Task: estimate the rVV10 result for triclinic C₈H₂₂N₂O₂₀ (P1̄, triclinic) (under 3 GPa).
Answer: average volume per atom 7.7 Å³ per atom
As measured, C8H22N2O20 (P-1) at ambient pressure has a volume of 9.01 Å³/atom (298 K, diffraction).

Task: estimate the vdW-DF-cx result for monoclinic Ti₂Ni₂Zn₃ (C2/m, monoclinic) (remark: doubtful: it includes the strain energy of another functional's geometry).
Answer: formation energy -0.33 eV/atom